Calculated properties

Formula & Space group & Theory & Calculated energy gap [eV] & lab value \\
\hline
AgAu6Ca3Ge4 & Imm2 & r²SCAN & 0.00 & - \\
ordered Cd0.5Zn0.5Se & Pnma & HSE06 & 1.57 & Cd0.5Zn0.5Se (alloy, F-43m): band gap = 2.1 eV (experimental value quoted from Adachi's 2009 compilation) \\
Cs2I6KMn & P-3m1 & HSE06 & 0.00 & - \\
Am2I5 & P2_1/m & r2SCAN+rVV10 & 0.00 & - \\